r2SCAN predicts that Ru4Sc4Sr (space group P4/nmm, tetragonal) has a net spin moment of 0.00 Bohr magnetons per atom.

r2SCAN gives RuSi31 (space group I-43m, cubic) a bulk modulus of 98 GPa.

r2SCAN predicts that the (211) face of GeHfZr2 (space group P4_2/n, tetragonal) has a specific surface energy of 1.94 J/m2.

r2SCAN predicts that the (01-18) face of AlCoMo4Ti2 (space group R-3m, rhombohedral) has a specific surface energy of 2.45 J/m2.

r2SCAN gives Ca15Ge9O32 (space group P1, triclinic) an atomization energy per atom of 5.50 eV atom⁻¹.

G₀W₀@r2SCAN gives BaO4Ra (space group C2/m, monoclinic) a calculated G₀W₀ quasiparticle band gap of 4.82 eV.

r2SCAN+rVV10 predicts that KGaTe2 (space group I4/mcm) has a ρ_calc of 4.80 g/cm3, a formation energy with respect to competing phases of -54 meV atom⁻¹ and an atomization energy per atom of 3.08 eV atom⁻¹.

r2SCAN gives the (210) surface of PdInGa (space group F-43m) a workfunction of 4.17 eV.

r2SCAN gives Zn7MnV16O48 (space group C2/m) a V/N of 11.1 Å³ per atom.

r2SCAN+rVV10 predicts that the (211) face of GeOs2V (space group Fm-3m, cubic) has a specific surface energy of 2.46 J/m2.

r2SCAN predicts that CsBiMo2O8 (space group Pccm) has a self-trapping energy of the electron polaron of 0.67 eV, a self-trapped electron level depth of 1.60 eV and a self-trapping energy EST of an electron polaron on a metal or metalloid atom of 0.67 eV.

HSEsol predicts that Ca2OSe (space group Pmmm, orthorhombic) has a formation energy per atom of -2.62 eV atom⁻¹.

r2SCAN predicts that the (210) face of CsO6W2 (space group Fd-3m, cubic) has a specific surface energy of 0.63 J/m2.

r2SCAN gives the (114) face of LiOs4Ta3 (space group I4_1/amd, tetragonal) a specific surface energy of 3.27 J/m2.

r2SCAN predicts that zirconium ditelluride (ZrTe2) (space group Pnma, orthorhombic) has a net spin moment of 0.00 Bohr magnetons per atom.

HSE06, as a correction to r2SCAN+rVV10 predicts that the (001) surface of V2O5·3H2O (space group C2) has an ionization energy I from DFT-HSE06 of 9.70 eV.

r2SCAN predicts that the (131) face of N5Tb4Zr2 (space group C2/m, monoclinic) has a specific surface energy of 1.24 J/m2.

r2SCAN gives the (001) face of Ge6PdY2 (space group C2/m, monoclinic) a specific surface energy of 1.17 J/m2.

r2SCAN gives AlGaLi2O4 (space group Imma, orthorhombic) a calculated minimum direct band gap of 5.61 eV.

r2SCAN gives Cr4Mo4Re4Si23 (space group C2, monoclinic) a modulus of elasticity in shear of 164 GPa and a Young's modulus of 396 GPa.

r2SCAN gives Bi3Ge3O11 (space group Pn-3, cubic) a ρ_calc of 8.85 g/cm3, an atomization energy per atom of 4.42 eV atom⁻¹ and a density of states at the Fermi level of 0.25 per eV per atom.

the study of a defect (r2SCAN, against HSE06's band edges) predicts that a N-site vacancy (V_N) in Al4In3MgN12SbSnZn2 (space group P1, triclinic) has an E_form (mid-gap Fermi level, growth conditions favoring the defect) of 1.41 eV.

HSE06 gives Hf3MnSe7 (space group C2/m, monoclinic) a calculated band gap of 1.12 eV.

r2SCAN gives Ge2HfO6 (space group P4_2/mnm, tetragonal) a bulk modulus of 238 GPa.

Experiment gives Cu3AsS4 (Pmn21) a smallest direct gap of 1.44 eV (optical and photocurrent spectra). Experiment gives Cu3AsS4 (enargite, Pmn21) a density of 4.4 g/cm³ (mineral, specific gravity). HSE06 predicts that Cu3AsS4 (space group P-43m) (no spin) has a calculated minimum direct band gap of 1.57 eV and a ρ_calc of 3.33 g/cm3.

r2SCAN predicts that the (211) face of Ge2InLa2 (space group P4/mbm, tetragonal) has a workfunction of 3.39 eV.

r2SCAN+rVV10 gives SnTe3 (space group P4/mmm) a net spin moment of 0.00 Bohr magnetons per atom.

r2SCAN predicts that Al4BaPtSi2 (space group P4/mmm, tetragonal) has a bulk modulus of 94 GPa.

r2SCAN gives Hf3N4Sc (space group P6_3/mmc, hexagonal) a formation energy per atom of -2.01 eV atom⁻¹.

r2SCAN gives GdLaLi3Nb19O32 (space group P1, triclinic) a formation energy per atom of -2.55 eV atom⁻¹.

r2SCAN+U predicts that Cu3F8Li2 (space group P4_332, cubic) (remark: the magnetic order is undecided) has a maximum on-site magnetic moment of 0.81 μB, a μ0M of 0.23 T and an energy by which FM order is favored over the best competing order of 0.0 meV per magnetic atom.

r2SCAN predicts that Mg50Y3Zr (space group P3m1, trigonal) (remark: the magnetic order is undecided) has a maximum on-site magnetic moment of 0.62 μB, a μ0M of 0.00 T, an abs(P(EF)) of 0.00 % and an energy by which FM order is favored over the best competing order of -4 meV per magnetic atom.